DFT results

PBE run on Ta3Ge in Pm-3m, #221 finished: electronic density of states near the Fermi level (within about 0.2 eV) = 0.874 states/eV per atom
revPBE run on hexagonal potassium bismuthide in P63/mmc, #194 (remark: without LO-TO splitting) finished: ω_max(Γ) = 125 cm^-1
PBEsol run on CsSn2AsBr2 in P-6m2, #187 finished: E_f = -0.77 eV atom⁻¹
PBEsol run on ZrNb4C2N3 in R3m, -0.8% biaxial strain in the (0001) plane finished: atomic volume = 10.9 Å³ per atom
MS2 run on Sr2GaNbO6 in P4/mmm, +2.4% shear strain between [100] and [001] finished: calculated Eg = 1.01 eV [lab value: unstrained Sr2GaNbO6 (I4/m): band gap = 3.8 eV (powder, diffuse reflectance)]
r2SCAN run on bismuth antimonate (BiSbO4) in P21/c, #14 finished: atomic volume = 14.7 Å³ per atom [lab value: BiSbO4 (C2/c): volume = 12.86 Å³/atom (293 K, diffraction)]
PBE run on ScGaAl2N4 in Pm finished: atomic volume = 11.9 Å³ per atom
PET-OMAD-S (machine-learned potential) run on Pb4HfZrSn2O12 in Amm2, #38, -1% isotropic strain within the (100) plane finished: atomic volume = 13.8 Å³ per atom
PBE+D3(BJ) run on As4P3Cl3 in Pc, +0.75% biaxial strain in the (001) plane finished: hole effective mass (harmonic mean over directions) = 1.605 m0
SevenNet-l3i5 (machine-learned potential) run on ThPd2Si2 in I4/mmm, #139, ε_biax = +2.4% in the (001) plane, all other strains zero finished: minimum optical phonon frequency ω_min at the Γ point (imaginary modes negative) = 66.19 cm^-1
SevenNet-l3i5+D3(BJ) (machine-learned potential) run on Ba2HgB2O6 in R-3m, #166 finished: elastic stiffness coefficient c11 = 157.6 GPa, elastic stiffness coefficient c12 = 115.9 GPa, elastic stiffness coefficient c13 = 54.52 GPa, elastic stiffness coefficient c33 = 87.72 GPa, elastic stiffness coefficient c44 = -4.70 GPa
HSE06 run on Ba2HfPbO6 in P4/mmm, #123, uniaxially strained by -2.4% along [001] finished: calculated Eg (direct) = 2.400 eV
CHGNet 0.3.0 (machine-learned potential) run on Na2RuO3 in C2/m, #12 finished: atomic volume = 11.6 Å³ per atom [lab value: Na2RuO3 (C2/c): volume = 11.30 Å³/atom (diffraction)]
PBE run on WTa3O8 in Pmmm, +1.6% uniaxial strain along [100] finished: a-axis length = 2.891 Å, unit-cell parameter b = 7.029 Å, unit-cell parameter c = 7.044 Å, calculated density = 9.914 g/cm³, mean nearest-neighbour distance = 2.023 Å, minimum first-shell distance around Ta = 2.019 Å
LDA run on BiScSe2Te in R3m, #160 finished: hole effective mass (harmonic mean over directions) = 0.733 m0
PBE+D3(BJ) run on Hf3V2Se8Te2 in P3m1, #156 finished: a-axis length = 3.625 Å, unit-cell parameter c = 30.09 Å, calculated density = 7.393 g/cm³, mean nearest-neighbour distance = 2.626 Å, minimum first-shell distance around V = 2.532 Å, maximum first-shell bond length around vanadium = 2.541 Å